DFT results

Calculations on Cu$_{2}$SiSeTe$_{2}$ (space group Cmc2$_{1}$, orthorhombic) with r2SCAN yield a cell volume per atom of 24.2 Å³/atom.
Calculations on BaAl2O4 (space group P6322) (+1.5% uniaxial strain along [1-100]) with PBEsol yield a lowest Γ-point phonon frequency excluding acoustic modes (imaginary reported as negative) of 19.39 cm^-1.
With PBEsol, we obtain for InZnIrBa (space group R3m, rhombohedral) a bulk modulus B$_{0}$ of 58 GPa.
Calculations on Ge$_{3}$Si (space group P$\bar{4}$m2, tetragonal) (+3% uniaxial strain along [001]) with r2SCAN yield a calculated minimum direct band gap of 0.857 eV.
With PET-OMAD-S (machine-learned potential), we obtain for InTl$_{3}$K$_{2}$I$_{6}$ (space group C2, monoclinic) (remark: without LO-TO splitting) an ω$_{max}$(Γ) of 115 cm^-1.
As measured, unstrained MoSi2 (I4/mmm) has a highest zone-centre phonon of 440 cm⁻¹ (Raman scattering). With r2SCAN, we obtain for C40 MoSi$_{2}$ (+1.2% biaxial strain in the (10-10) plane) (remark: without LO-TO splitting) an ω$_{max}$(Γ) of 404 cm^-1.
With SOGGA11, we obtain for BiInO$_{4}$ (space group P2/c, monoclinic) (remark: without LO-TO splitting) an ω$_{max}$(Γ) of 633 cm^-1.
Calculations on InCu (space group P63/mmc) (at 20 GPa) with PBEsol (remark: without LO-TO splitting) yield an ω$_{max}$(Γ) of 332 cm^-1.
Calculations on CsLaTeSe (space group R3m) with GW (G0W0@PBEsol) yield a calculated minimum direct band gap of 3.122 eV.
Calculations on MgBa$_{2}$S$_{2}$Br$_{2}$ (space group I4/mmm, tetragonal) with PBEsol yield a θ$_{D}$^el of 226.9 K.
With PET-MAD-S 1.6 (machine-learned potential), we obtain for Ga$_{2}$PSb (space group I$\bar{4}$2d, tetragonal) a cell volume per atom of 24.1 Å³/atom.
With LDA, we obtain for SnZr$_{3}$O$_{8}$ (space group I$\bar{4}$2m, tetragonal) (remark: doubtful: it includes the strain energy of another functional's geometry) a formation energy per atom of -3.33 eV atom⁻¹.